DFT results

1. cubic NbBaO3, -3% biaxial strain in the (001) plane: PBEsol V/N 13.0 Å3/atom [lab value: unstrained NbBaO3 (Pm-3m): volume = 13.18 Å³/atom (diffraction)]
2. tsumoite (BiTe): PBE+D3(BJ) V/N 33.7 Å3/atom [lab value: volume = 33.94 Å³/atom (diffraction)]